When the Ag2SrSiS4 (010) surface (#23) is calculated with DFT-r2SCAN, the E_surf is 0.32 J/m².
As measured, Ru4LaSb12 (Im-3) has a band gap of 0 eV (filled skutterudite, a metal, no gap). We ran DFT-PBEsol on Ru4LaSb12 (#204) and found that its theoretical energy gap is 0.00 eV.
We ran the study of adsorption in HSE06 (starting from r2SCAN's structures) on the Ga2Nb5Sb (001) surface (#140) and found that its hybrid-DFT (HSE06) adsorption energy for *O is -3.363 eV.
We ran DFT-r2SCAN on Mn5Rh6Al (Cmmm) and found that its E_f is -0.56 eV atom⁻¹.
We ran r2SCAN+rVV10 on Sm2(CN2)3 (C2/m) (remark: 4f moments left out) and found that its net spin moment is 0.00 Bohr magnetons per atom.
We ran r2SCAN+rVV10 on Ba3SbP (P21/c) and found that its volume per atom is 39.5 Å³ per atom.
When PtZr2Si2 (#12) is calculated with DFT-r2SCAN, the bulk modulus B_0 is 170 GPa.
As measured, CaMnO3 (Pnma) has an ordered moment of 2.6 μB (perovskite, for Mn, neutron diffraction). When CaMnO3 (Pnma) is calculated with DFT-HSE06, the largest site-resolved magnetic moment is 2.54 Bohr magnetons, the net magnetization is 0.00 T and the FM stabilisation energy against the most favourable competing order is -37 meV per magnetic atom.
Experimentally, NbCu3Se4 (P-43m) has a smallest direct gap of 2.45 eV (powder, optical absorption) and a band gap of 2.13 eV (optical). When sulvanite NbCu3Se4 is calculated with r2SCANh, the theoretical minimum direct band gap is 2.66 eV, the theoretical E_g (with SOC) is 2.13 eV, the density is 5.45 g/cm^3 and the E_hull (compound itself excluded from the hull) is -117 meV atom⁻¹.
We ran DFT-r2SCAN on HfPa4Sr7F44 (#1) (remark: the magnetic order is undecided) and found that its net spin moment is 0.04 Bohr magnetons per atom.
When the Ta2Te (001) surface (#129) is calculated with vdW-DF3-opt2, the E_surf is 0.26 J/m².
We ran DFT-r2SCAN on the Mg11Ba (101) surface (#141) and found that its E_surf is 0.77 J/m².